{"formula": "AsSb2Sn3 (001)", "sg": "I4/mmm, #139", "case": "17.9 Å film", "xc": "PBEsol", "work function [eV]": 4.33}
{"formula": "strontium palladium ruthenium germanide (SrPdRuGe2)", "sg": "I-4m2, #119", "case": "(100) surface, 6.3 Å film", "xc": "optB88-vdW", "work function [eV]": 3.92}
{"formula": "D019 SnTi3 (0001)", "case": "9.4 Å film", "xc": "r2SCAN", "work function [eV]": 4.34}
{"formula": "scandium nickel silicide (Sc2Ni3Si)", "sg": "P63/mmc, #194", "case": "(10-10) surface, 4.3 Å film", "xc": "r2SCAN+rVV10", "work function [eV]": 3.62}
{"formula": "Sr5AgZn4", "sg": "P4/mmm", "case": "(101) surface, 14.9 Å film", "xc": "optPBE-vdW", "work function [eV]": 3.21}
{"formula": "Y-Fe-Ga compound Y2FeGa6", "case": "(111)-oriented film, about 15 Å thick (on the ordered crystal's own axes)", "xc": "r2SCAN", "work function [eV]": 4.26}
{"formula": "Mg-Y-Au-Zn compound MgYAu4Zn2", "case": "(11-20)-oriented film, about 9 Å thick, with Cu for the outermost Au", "xc": "HISS", "work function [eV]": 3.72}
{"formula": "V-Sn compound VSn2", "sg": "I4/mcm, #140", "case": "(101) surface, 10.3 Å film", "xc": "MS1", "work function [eV]": 4.26}
{"formula": "Y4SnC2Bi", "sg": "P-6m2", "case": "(11-20) surface, 7.2 Å film", "xc": "HISS", "work function [eV]": 2.42}
{"formula": "Y-Rh-Ni-In compound Y3Rh2NiIn3", "sg": "P-62m, #189", "case": "(10-10) surface, 12.8 Å film", "xc": "HISS", "work function [eV]": 3.35}
{"formula": "Ni2AuAgSn4", "sg": "C2/m", "case": "(010) surface, 4.1 Å film", "xc": "r2SCAN+rVV10", "work function [eV]": 4.59}
{"formula": "Mg-Sc-Rh-Zn compound MgScRhZn", "sg": "F-43m, #216", "case": "(110) surface, 11.3 Å film", "xc": "PBEsol", "work function [eV]": 3.89}
{"formula": "TiFe2Al5", "sg": "I4/mmm", "case": "(100) surface, 7.8 Å film", "xc": "PBEsol", "work function [eV]": 4.53}
{"formula": "SbScSeTe2", "case": "Bi_{Se} in a sheet, 1 in 4", "xc": "PBEsol", "remark": "doubtful", "work function [eV]": 5.02}
{"formula": "Zr-Rh-Ga compound ZrRhGa", "sg": "P-62m, #189", "case": "(10-10) surface, 6.2 Å film", "xc": "HSE12s", "work function [eV]": 3.81}
{"formula": "cerium titanium germanide (CeTiGe)", "sg": "P4/nmm, #129", "case": "(100) surface, 10.0 Å film", "xc": "PBEsol", "work function [eV]": 3.35}
{"formula": "D024 Pt3Ti (0001)", "case": "11.2 Å film", "xc": "vdW-DF3-opt1", "work function [eV]": 5.47, "measured": "Pt3Ti (Pm-3m): work function = 5.02 eV (single crystal, (111) face, ultraviolet photoelectron spectroscopy)"}
{"formula": "Ir-Co-Ag compound IrCo2Ag", "sg": "R-3m, #166", "case": "(11-20) surface, 5.3 Å film", "xc": "r2SCAN", "work function [eV]": 4.53}
{"formula": "lanthanum scandium nickel silicide (LaScNi2Si2)", "sg": "P-3m1, #164", "case": "(11-20) surface, 4.1 Å film", "xc": "EV93", "work function [eV]": 2.96}
{"formula": "Ti-Ta-Co-Al compound Ti3TaCoAl5", "sg": "P4mm, #99", "case": "(110) surface, 5.9 Å film", "xc": "r2SCAN", "remark": "doubtful: the cells may be in different spin or electronic states, so their differences needn't come from the stated change", "work function [eV]": 4.20}
{"formula": "La-Zn compound La8Zn", "sg": "I4/mmm, #139", "case": "(110) surface, 22.6 Å film", "xc": "r2SCAN", "work function [eV]": 2.88}
{"formula": "Mo3S4Se4Ta", "sg": "Pm, #6", "case": "2D form, 1 layer", "xc": "BEEF-vdW", "remark": "doubtful", "work function [eV]": 5.66}
{"formula": "ZrRh5Al4", "sg": "P4/mmm", "case": "(110) surface, 8.4 Å film", "xc": "HISS", "work function [eV]": 4.46}
{"formula": "Ta7Ir6", "sg": "R-3m", "case": "(10-11) surface, 13.4 Å film", "xc": "r2SCAN", "work function [eV]": 4.54}